Computed values

formula  symmetry  expt.  method  result
BaCuP  P213  -  r²SCAN  nearest-neighbour Cu–P distance 2.36 Å; nearest-neighbour Ba–P distance 3.15 Å
Ni7P3  R-3  -  r²SCAN  optical reflectivity R at 450 nm 43 %; optical reflectivity R at 550 nm 48 %; optical reflectivity R at 633 nm 55 %; optical reflectivity R at 650 nm 56 %
Nb3VS6  P6322  -  r²SCAN  number of electrons in occupied 4d states per Nb atom 4.2; number of electrons in occupied 3d states per V atom 3.8; DOS-weighted average of E − E_F over occupied V 3d states -2.66 eV; number of electrons in occupied 3p states per S atom 4.5; DOS-weighted average of E − E_F over occupied S 3p states -4.59 eV
Hf3Ru3GeSi2  P-62m  -  r²SCAN  N(E_F) with SOC 0.39 per eV per atom
LaB2O4Cl  P-1  -  r²SCAN  elastic tensor component C44 19.2 GPa; elastic tensor component C55 17.4 GPa; elastic tensor component C66 53.3 GPa; elastic tensor component C14 3.1 GPa; elastic tensor component C15 0.4 GPa; elastic tensor component C16 2.9 GPa
Na4Sr3P4  Immm  -  r2SCAN shifted to the HSE06 gap  n_∞ 2.65; high-frequency dielectric constant ε_∞ 7.04; refractive index n (λ = 589 nm) 2.94; birefringence in the long-wavelength limit 0.182; birefringence at 589 nm 0.198; direct absorption onset at α = 1 μm⁻¹ 1.10 eV
CuIBr3  P-1  -  r2SCAN+rVV10  number of electrons in occupied 3d states per Cu atom 9.5; occupied Cu 3d band centre relative to the VBM -2.42 eV; number of electrons in occupied 5p states per I atom 4.8; occupied I 5p band centre relative to the VBM -2.47 eV; number of electrons in occupied 4p states per Br atom 5.3; occupied Br 4p band centre relative to the VBM -2.61 eV
Ca4Pd3  R-3m  -  r²SCAN  lightness (L*) 83; color coordinate a* -3; CIE b* 13; chroma in the CIE L*a*b* colour space 13
BaCu3V2O8(OH)2  P-1  -  r2SCAN+U  electric field gradient V_zz at Ba -18.7 ×10²¹ V/m²; asymmetry parameter η of the Ba EFG tensor 0.10; modulus of the barium nuclear quadrupole coupling e²Qq/h 107 MHz; frequency of the uppermost Ba NQR line 53.6 MHz; electric field gradient V_zz at V -1.17 ×10²¹ V/m²; asymmetry parameter η of the V EFG tensor 0.55
GeSe  R-3m  GeSe (Pnma): bulk modulus 37.9 GPa  r2SCAN+rVV10  bulk modulus B_0 33 GPa
VRh6Sb  P4/mmm  -  r²SCAN  electric field gradient V_zz at V 0.88 ×10²¹ V/m²; asymmetry parameter η of the V EFG tensor 0.00; modulus of the vanadium nuclear quadrupole coupling e²Qq/h 1.11 MHz; frequency of the uppermost V NQR line 0.238 MHz; electric field gradient V_zz at Sb 6.65 ×10²¹ V/m²; asymmetry parameter η of the Sb EFG tensor 0.00
Na3Ca2RuO6  C2/m  -  r²SCAN  average on-site plus induced spin moment μ_s per Ru 3 μ_B
enargite-type Cu3PSe4  -  -  r²SCAN  electron density-of-states effective mass 0.11 m_e; effective conduction band density of states (300 K) 9.4e+17 cm⁻³; spacing of the two lowest CBs 0.32 eV; hole mass 0.68 m_e; valence band DOS mass 0.87 m_e; effective density of states for holes at T = 300 K 2e+19 cm⁻³
SrCaAl4O8  Imm2  -  r²SCAN  electron effective mass 0.43 m_e
LaInGe  Cmcm  -  r²SCAN  E_form -0.71 eV per atom
LiHgI3  Cmc21  -  r2SCAN+rVV10  elastic tensor component C11 27.6 GPa; elastic tensor component C12 10.1 GPa; elastic tensor component C13 10.2 GPa; elastic tensor component C22 21.1 GPa; elastic tensor component C23 5.3 GPa; elastic tensor component C33 38.1 GPa